Computed values

Within PET-OMat-S (machine-learned potential), LiMgBi (R-3m) is found to have a volume of 26.6 Å3/atom.
ordered Ga0.2Al0.8N (Imm2, no. 44) was studied in DFT (r2SCAN), where its minimum optical phonon frequency ω_min at the Γ point (imaginary modes negative) equals 165.2 cm⁻¹, its average lattice thermal conductivity at 300 K equals 114.8 W m⁻¹ K⁻¹ and its average lattice thermal conductivity of the isotopically pure crystal at 300 K equals 118.8 W m⁻¹ K⁻¹.
the barium magnesium copper arsenide Ba3Mg2Cu2As4 (P-3m1, no. 164) was studied in PET-MAD-S 1.6 (machine-learned potential) (remark: without LO-TO splitting), where its top zone-centre optical mode equals 281 cm⁻¹.
Within DFT (r2SCAN), ordered LaZnAl0.5Ga0.5 (Cm, no. 8) is found to have a density of states within about 0.4 eV of the Fermi energy of 0.512 states/eV per atom, a Γ-point frequency of the computational cell's topmost phonon branch of 264.5 cm⁻¹ and a ΔH_mix relative to LaZnAl (Imm2) and LaZnGa (Imm2) of 1.136 meV per atom.
ordered Rb1.5K0.5S (P-4m2, no. 115) was studied in DFT-PBEsol, where its mean electronic dielectric constant ε∞ equals 3.248, its orientationally averaged refractive index in the long-wavelength limit equals 1.802 and its optical birefringence (extraordinary minus ordinary) equals 0.001.
the hafnium gallium silicide HfGaSi (Imma, no. 74) was studied in DFT-PBEsol, where its density of states within about 0.2 eV of the Fermi energy equals 0.578 states/eV per atom, its isotropic shear modulus μ (Hill approximation) equals 33.06 GPa, its Young's modulus E in the Hill approximation equals 91.19 GPa, its ħω_p (directional average) equals 5.599 eV, its orientation-averaged ρλ product equals 9.315 10⁻¹⁶ Ω m² and its ν (Hill average) equals 0.379.
Within DFT (r2SCAN), Mg2BeZnS4 (R3m) is found to have an effective mass of electrons of 0.30 mₑ.
Mg5Hg2S6Se (Imm2) was studied in DFT-PBEsol, where its effective mass of electrons equals 0.21 mₑ.
Within hybrid DFT (HSE06), the Y-Sc-Au-Ag compound YScAuAg (P4mm, no. 99) (remark: doubtful: it includes the strain energy of another functional's geometry) is found to have a heat of formation of -0.59 eV per atom.
Within WC, the barium mercury oxide Ba2HgO3 (R-3m, no. 166) is found to have a volume of 22.2 Å3/atom.
Within DD-r²SCANH, GaAl2N3 (P-3m1) (+1.2% shear strain between [0001] and [1-100]) is found to have a calculated minimum direct energy gap of 6.042 eV. In the lab, GaAl2N3 (alloy, P63mc) shows a band gap of 4.87 eV (film, optical transmittance and reflectance).
Within AM05, Ag1 O1 S1 Y1 (R-3m, no. 166) is found to have a volume of 16.9 Å3/atom.
Within rVV10, Bi4 Cl4 O1 S1 Se2 (Cm, no. 8) is found to have a calculated Eg of 1.30 eV.
Within N12-SX, TaRhSn (F-43m) is found to have a calculated Eg of 1.75 eV.
Within DFT (r2SCAN), In4Al2PBi5 (P3m1) is found to have a theoretical density of 6.434 g/cm³, an average distance from each atom to its closest neighbor of 2.770 angstrom, a cell parameter a of 4.564 angstrom, a c-axis length of 22.74 angstrom and a mean bond length between the Bi site and its 4 nearest neighbours of 2.847 angstrom.
rock-salt yttrium nitride (biaxially strained by +1.5% in the (001) plane) was studied in DFT (r2SCAN), where its E(ε) − E(0) equals 7.341 meV per atom and its average of the two in-plane principal stresses (tension taken as positive) equals 5.143 GPa.